Simulation summary

HISS gives the monoclinic palladium silver fluoride PdAg2F5 (110) surface in #15 (9.6-Å-thick slab) a computed minimum vertical band gap of 0.552 eV.
In the lab, LaLuO3 (Pnma) shows an optical gap of 5.6 eV (at an unstated temperature, on a single crystal). hybrid DFT (HSE06) gives LaLuO3 in P3m1 a computed minimum vertical band gap of 5.952 eV.
hybrid DFT (HSE06) gives the rhombohedral RbAlSbH (11-20) surface in #160 (13.1-Å-thick slab) a computed minimum vertical band gap of 1.829 eV.
BLYP predicts that the orthorhombic RbHS (100) surface in #63 (12.2-Å-thick slab) has a computed minimum vertical band gap of 2.893 eV.
hybrid DFT (HSE06) predicts that AuAlS2 in R-3m has a computed minimum vertical band gap of 3.043 eV.
DFT (PBEsol) predicts that the (001) surface of Sr5Se4Te in I4/m (9.4 Å film) has a computed minimum vertical band gap of 2.056 eV.
Experimentally, bulk Li2TeS3 (P21/c) has an optical gap of 1.95 eV (at an unstated temperature, from the optical absorption spectrum). hybrid DFT (HSE06) gives the (010) surface of Li2TeS3 in P21/c (17.0 Å film) a computed minimum vertical band gap of 1.369 eV.
hybrid DFT (HSE06) predicts that the monoclinic ordered Ga0.2Al0.8P0.4Sb0.6 (010) surface in #8 (8.3-Å-thick slab) has a computed minimum vertical band gap of 1.725 eV.
DFT (PBEsol) gives the (10-10) surface of Ge2Si in P-3m1 (13.7 Å film, hydrogen-capped) a computed minimum vertical band gap of 0.792 eV.
hybrid DFT (HSE06) gives CaZnAsH in R-3m a computed minimum vertical band gap of 2.563 eV.
hybrid DFT (HSE06) gives the (010) surface of In3Se2S2 in C2/m (7.7 Å film) a computed minimum vertical band gap of 2.749 eV.
DFT (PBEsol) predicts that tetragonal Al2SiTe in #122 has a computed minimum vertical band gap of 0.922 eV.
hybrid DFT (HSE06) predicts that the rhombohedral lithium copper chloride Li3CuCl4 (11-20) surface in #160 (9.5-Å-thick slab) has a computed minimum vertical band gap of 4.096 eV.
hybrid DFT (HSE06) gives the monoclinic ordered AlP0.4As0.6 (100) surface in #5 (17.7-Å-thick slab) a computed minimum vertical band gap of 1.167 eV.
hybrid DFT (HSE06) predicts that the (010) surface of MgPb3S3Se in Cm (10.2 Å film) has a computed minimum vertical band gap of 1.435 eV.
HSE12s predicts that In2Ga2AlSb5 in I-4m2 has a computed minimum vertical band gap of 0.799 eV and a harmonic average of the effective mass of holes over crystal directions of 0.105 m_0.
hybrid DFT (HSE06) gives monoclinic tin platinum selenide Sn2PtSe6 in #12 a computed minimum vertical band gap of 1.595 eV.
HSE06@PBE gives monoclinic Ga6PAs5 in #8 a computed minimum vertical band gap of 1.448 eV.
hybrid DFT (HSE06) gives the (100) surface of GaAl2BN4 in I-4 (10.6 Å film) (remark: doubtful: a missing or small moment may come from starting with too little spin, or none) a computed minimum vertical band gap of 0.599 eV.
DFT (r2SCAN) predicts that the (100) surface of CsHO in Pnma (8.8 Å film) has a computed minimum vertical band gap of 3.349 eV.
hybrid DFT (HSE06) predicts that the rhombohedral CsHSe (11-20) surface in #160 (14.0-Å-thick slab) has a computed minimum vertical band gap of 3.664 eV.
HISS predicts that the (100) surface of In5GaAs2Sb4 in C2 (20.1 Å film) has a computed minimum vertical band gap of 0.776 eV.
HSE12 predicts that the orthorhombic HgGeSe (110) surface in #31 (9.9-Å-thick slab) has a computed minimum vertical band gap of 1.306 eV.
N12-SX predicts that the orthorhombic cesium beryllium bromide CsBeBr3 (010) surface in #36 (7.1-Å-thick slab) has a computed minimum vertical band gap of 5.745 eV.